[r2SCAN] Sr2MnO3 in Immm: formation enthalpy = -2.67 eV per atom
[PBEsol] cubic Fe₂CoPb in F4̄3m, #216: formation enthalpy = 0.37 eV per atom
[HSE06] orthorhombic AgAsSe in Pnma, #62 (remark: doubtful: it includes the strain energy of another functional's geometry): formation enthalpy = -0.13 eV per atom
[rSCAN] tetragonal Ag₂ScSn in P4/mmm, #123: formation enthalpy = -0.29 eV per atom
[MACE-MPA-0 (machine-learned potential)] triclinic AgBi₃S₆ in P1̄, #2: formation enthalpy = -0.18 eV per atom
[r²SCAN+D3(BJ)] monoclinic Hf₃S₃Se₂Te in Cm, #8: formation enthalpy = -1.62 eV per atom
[r2SCAN] monoclinic BaAs₂Bi in C2/m, #12: formation enthalpy = -0.66 eV per atom
[AM05] orthorhombic AgAlO₂ in Pna2₁, #33: formation enthalpy = -1.87 eV per atom
[BEEF-vdW] Cu2GeSiAs4 in I-42m: formation enthalpy = 0.00 eV per atom
[r2SCAN] trigonal Cu₂ZrAs₂ in P3̄m1, #164: formation enthalpy = -0.58 eV per atom
[HSE06] ScZr2Mg in I-4m2: formation enthalpy = 0.10 eV per atom
[WC] Na4OCl2 in I4/mmm (remark: doubtful: it includes the strain energy of another functional's geometry): formation enthalpy = -1.57 eV per atom
[PET-OMAD-S (machine-learned potential)] stannite Cu₂ZnSnS₄: formation enthalpy = -0.49 eV per atom [expt.: Cu2ZnSnS4 (I-4): formation enthalpy -468 kJ/mol (at 298 K, by reaction calorimetry from simple sulphides)]
[AM05] trigonal ordered Mg₀.₅Cd₀.₅S in P3m1, #156: formation enthalpy = -0.97 eV per atom
[SCAN+rVV10] trigonal In₂Ga₂NSb₃ in P3m1, #156: formation enthalpy = 0.10 eV per atom
[PBEsol] trigonal PdAuSn₂ in P3̄m1, #164: formation enthalpy = -0.39 eV per atom
[r2SCAN] orthorhombic KH₂I in Pmmn, #59: formation enthalpy = -0.88 eV per atom
[SCAN+rVV10] trigonal InGa₃P₃Sb in P3m1, #156 (remark: doubtful: it includes the strain energy of another functional's geometry): formation enthalpy = -0.26 eV per atom
[RPA@r²SCAN] cubic Ta₃Si in Pm3̄m, #221: formation enthalpy = -0.16 eV per atom [expt.: Ta3Si (P42/n): formation enthalpy -154 kJ/mol, or -0.399 eV/atom (298 K)]
[rVV10] monoclinic AlGaV₂O₈ in C2/m, #12 (remark: doubtful: it includes the strain energy of another functional's geometry): formation enthalpy = -2.51 eV per atom
[optB88-vdW] tetragonal Ru₂Ni₄AlGe₅ in I4/mmm, #139 (remark: doubtful: it includes the strain energy of another functional's geometry): formation enthalpy = -0.13 eV per atom
[r2SCAN] TeSe7O18 in R3 (remark: doubtful: it includes the strain energy of another functional's geometry): formation enthalpy = -0.67 eV per atom
[PET-OMat-S (machine-learned potential)] orthorhombic IrPt₂Ag in Pmmm, #47: formation enthalpy = 0.13 eV per atom
[PBEsol] hexagonal HfNbCN in P6̄m2, #187: formation enthalpy = -1.15 eV per atom
[r2SCAN] rhombohedral In₄Al₃P₄Sb₃ in R3m, #160: formation enthalpy = -0.33 eV per atom
[RPA@r²SCAN] orthorhombic TaPt₂Cu in Pmmm, #47: formation enthalpy = -0.54 eV per atom
[PBEsol] monoclinic GaHBr in C2/m, #12: formation enthalpy = -0.36 eV per atom
[r2SCAN] Mg2LiInSe4 in Cm: formation enthalpy = -1.24 eV per atom
[MACE-MPA-0 (machine-learned potential)] hexagonal TaRu₃ in P6₃/mmc, #194: formation enthalpy = -0.20 eV per atom
[r2SCAN] triclinic InAsSSe₃ in P1, #1: formation enthalpy = -0.29 eV per atom
[PBEsol] rhombohedral SrZnC₂O₆ in R3̄, #148: formation enthalpy = -1.91 eV per atom
[r2SCAN] rhombohedral In₅AlSb₆ in R3, #146: formation enthalpy = -0.24 eV per atom